Simulation summary

| formula | space group | method | remark | result | experiment |
|---|---|---|---|---|---|
| Cd2EuBa | Fm-3m | r²SCAN | - | maximum local magnetic moment 7.02 Bohr magnetons; μ_0M 0.00 T; magnitude of the spin polarization at the Fermi level 0.0 %; energy of the lowest non-ferromagnetic order relative to the ferromagnetic state -31.4 meV per magnetic atom | - |
| Ni4Mn4As3P | P-43m | r²SCAN | - | maximum local magnetic moment 3.81 Bohr magnetons; μ_0M 1.08 T; magnitude of the spin polarization at the Fermi level 92 %; energy of the lowest non-ferromagnetic order relative to the ferromagnetic state 146 meV per magnetic atom | - |
| Cu2Gd | Imma | r2SCAN+rVV10 | the magnetic order is undecided | maximum local magnetic moment 7.13 Bohr magnetons; μ_0M 1.64 T; magnitude of the spin polarization at the Fermi level 4 %; energy of the lowest non-ferromagnetic order relative to the ferromagnetic state 2 meV per magnetic atom | - |
| NbCr3Li2O8 | P6_3mc | r2SCAN+U | - | maximum local magnetic moment 2.39 Bohr magnetons; μ_0M 0.00 T; energy of the lowest non-ferromagnetic order relative to the ferromagnetic state -19 meV per magnetic atom | - |
| EuTa2Os4Si2 | I4/mmm | r²SCAN | - | maximum local magnetic moment 6.62 Bohr magnetons; μ_0M 0.00 T; magnitude of the spin polarization at the Fermi level 0.0 %; energy of the lowest non-ferromagnetic order relative to the ferromagnetic state -13 meV per magnetic atom | - |
| MnAgF3 | Pnma | r²SCAN | - | maximum local magnetic moment 4.21 Bohr magnetons; μ_0M 0.00 T; energy of the lowest non-ferromagnetic order relative to the ferromagnetic state -39 meV per magnetic atom | - |
| iron oxyhydroxide (FeO(OH)) | I2_12_12_1 | r2SCAN+U | - | maximum local magnetic moment 3.63 Bohr magnetons; μ_0M 0.00 T; energy of the lowest non-ferromagnetic order relative to the ferromagnetic state -319 meV per magnetic atom | FeO(OH) (Pnma): ordered moment 3.64 μB (for Fe, at 65 K, by neutron diffraction, on a powder); FeO(OH) (goethite, Pnma): saturation magnetisation 0.0025 T (weak moment from uncompensated spins at vacancies) |
| MnH3F5 | C2 | r2SCAN+U+rVV10 | - | maximum local magnetic moment 4.13 Bohr magnetons; μ_0M 0.00 T; energy of the lowest non-ferromagnetic order relative to the ferromagnetic state -11 meV per magnetic atom | - |
| ReCr3B2 | Fdd2 | r²SCAN | - | maximum local magnetic moment 1.15 Bohr magnetons; μ_0M 0.00 T; magnitude of the spin polarization at the Fermi level 0.0 %; energy of the lowest non-ferromagnetic order relative to the ferromagnetic state -12 meV per magnetic atom | - |
| CoSi2O5 | P2_1 | r2SCAN+U | - | maximum local magnetic moment 2.53 Bohr magnetons; μ_0M 0.00 T; energy of the lowest non-ferromagnetic order relative to the ferromagnetic state -16 meV per magnetic atom | - |
| TiTc2Mn | Fm-3m | r²SCAN | - | maximum local magnetic moment 2.96 Bohr magnetons; μ_0M 0.00 T; magnitude of the spin polarization at the Fermi level 0.0 %; energy of the lowest non-ferromagnetic order relative to the ferromagnetic state -56 meV per magnetic atom | - |
| Mn3LiNaAs3 | R3m | r²SCAN | the magnetic order is undecided | maximum local magnetic moment 4.06 Bohr magnetons; μ_0M 0.00 T; magnitude of the spin polarization at the Fermi level 0.0 %; energy of the lowest non-ferromagnetic order relative to the ferromagnetic state -175 meV per magnetic atom | - |
| Fe3Ni2F12 | P2 | r2SCAN+U | - | maximum local magnetic moment 4.01 Bohr magnetons; μ_0M 0.59 T; energy of the lowest non-ferromagnetic order relative to the ferromagnetic state -50 meV per magnetic atom | - |
| La2CuO4 | P4/nmm | r²SCAN | - | maximum local magnetic moment 0.50 Bohr magnetons; μ_0M 0.00 T; energy of the lowest non-ferromagnetic order relative to the ferromagnetic state -81 meV per magnetic atom | La2CuO4 (orthorhombic, Cmce): ordered moment 0.48 μB (for Cu, 11 K, neutron diffraction) |
| InV2Nb | Fm-3m | r²SCAN | - | maximum local magnetic moment 2.30 Bohr magnetons; μ_0M 0.00 T; energy of the lowest non-ferromagnetic order relative to the ferromagnetic state -447 meV per magnetic atom | - |
| Fe5SiB2 | I4/mcm | r²SCAN | - | maximum local magnetic moment 2.57 Bohr magnetons; μ_0M 1.66 T; magnitude of the spin polarization at the Fermi level 38 %; energy of the lowest non-ferromagnetic order relative to the ferromagnetic state 32 meV per magnetic atom | saturation moment per atom 1.133 μB (tetragonal Cr5B3 type, ceramic, 5 K, SQUID magnetometry) |